Computed values

rhombohedral NaZr₂AsTe₂ (space group #166) by TPSS -> calculated bandgap energy 0.0 eV
rhombohedral Hf₃Ge₃N₈ (space group #166), biaxial ε∥ = +1.5%, (11-20) plane by optB86b-vdW -> calculated bandgap energy 1.3 eV
tetragonal Cd₂OSe (space group #122) by HSE -> calculated bandgap energy 0.8 eV
orthorhombic InGa₃As₄ (indium gallium arsenide) (space group #38) by HSE -> calculated bandgap energy 0.9 eV; vs observed: In0.25Ga0.75As (alloy, F-43m): band gap 1.18 eV (film, strained on GaAs, optical measurement)
rhombohedral Cu₂SnBr₆ (copper tin bromide) (space group #148), pressure: 4 GPa by r2SCAN+D3(BJ) -> calculated bandgap energy 0.7 eV
tetragonal Zr₄Ti₃NbGe₄ (zirconium titanium niobium germanide) (space group #121) by r²SCAN -> calculated bandgap energy 0.0 eV
rhombohedral CdScAsSe (space group #160), at the lattice parameters of CdYAsSe by HSE -> calculated bandgap energy 2.2 eV
tetragonal Ga₄PAs₂Sb (space group #121) by HSE -> calculated bandgap energy 1.3 eV
tetragonal V₈Rh intermetallic (space group #139), uniaxial strain ε = +2.4% along [001] by HSE -> calculated bandgap energy 0.0 eV
tetragonal Tl₂CuAgS₂ (thallium copper silver sulfide) (space group #115) by rVV10 -> calculated bandgap energy 0.4 eV
full-Heusler Ba₂AuSb, biaxial ε∥ = +3%, (001) plane by HSE -> calculated bandgap energy 0.9 eV
chalcopyrite ZnSiN₂, biaxial ε∥ = -2%, (110) plane by HISS -> calculated bandgap energy 5.2 eV
triclinic Cu₄Zn₂Si₂Se₅S₃ (space group #1), +6.75% shear, axes [001] and [100] by optB86b-vdW -> calculated bandgap energy 0.8 eV
rhombohedral BaCaSe₂ (barium calcium selenide) (space group #166) by HSE -> calculated bandgap energy 2.8 eV
Ba2LiAuAs2 (space group P-6m2), +1% biaxial strain in the (10-10) plane by GGA-PBEsol -> calculated bandgap energy 0.0 eV
orthorhombic FeAs₂O (space group #26) by M08-HX -> calculated bandgap energy 3.9 eV
hexagonal GaTe (space group #194), uniaxial strain ε = +1.2% along [1-100] by SOGGA -> calculated bandgap energy 0.2 eV; vs observed: GaTe (P63/mmc): smallest direct gap 1.45 eV (film, optical transmission)
tetragonal FeIn₃ intermetallic (space group #136) by HSE (remark: doubtful: a missing or small moment may come from starting with too little spin, or none) -> calculated bandgap energy 0.5 eV
RbCsBr2 (space group R-3m) by DFT-LDA -> calculated bandgap energy 4.2 eV
rhombohedral ZnMnO₃ (zinc manganese oxide) (space group #148) by HSE -> calculated bandgap energy 3.4 eV
rhombohedral Sc₂NS (space group #166) by GAM -> calculated bandgap energy 0.0 eV
Er3As2S (space group P-3m1), on the lattice of Sc3As2S by GGA-PBEsol -> calculated bandgap energy 0.0 eV
rhombohedral Ba₂SSe (space group #166), uniaxial strain ε = -2.4% along [0001] by HSE -> calculated bandgap energy 2.9 eV
tetragonal LaPdMnGe₂ (lanthanum palladium manganese germanide) (space group #119), biaxial ε∥ = +1%, (110) plane by r2SCAN+rVV10 -> calculated bandgap energy 0.0 eV
cubic NaSrZnBi intermetallic (space group #216) by vdW-DF2 -> calculated bandgap energy 0.5 eV
monoclinic GaB₃PAs₃ (space group #8) by GGA-PBEsol -> calculated bandgap energy 0.2 eV
NaC2S2 (space group C2/m) by evGW0@r2SCAN -> calculated bandgap energy 2.8 eV
HgGe2Sn2Te5 (space group Imm2) by HISS -> calculated bandgap energy 0.0 eV
monoclinic Al₂In₂PAsSb₂ (space group #8), uniaxial strain ε = -1.5% along [100] by HISS -> calculated bandgap energy 0.8 eV
cubic MgTe (magnesium telluride) (space group #216), biaxial ε∥ = +1.6%, (001) plane by HSE -> calculated bandgap energy 3.1 eV; vs observed: unstrained MgTe (zincblende, F-43m): band gap 3.4 eV (direct, low temperature)
1T-NiTe2 (space group P-3m1) by PBEsol+DMFT -> calculated bandgap energy 0.0 eV; vs observed: band gap 0 eV (a metal, no gap)
zinc-blende BeSe (space group #216), biaxial ε∥ = +1%, (001) plane by HSE -> calculated bandgap energy 3.4 eV; vs observed: unstrained BeSe (adamantine, F-43m): band gap 4.3 eV (300 K)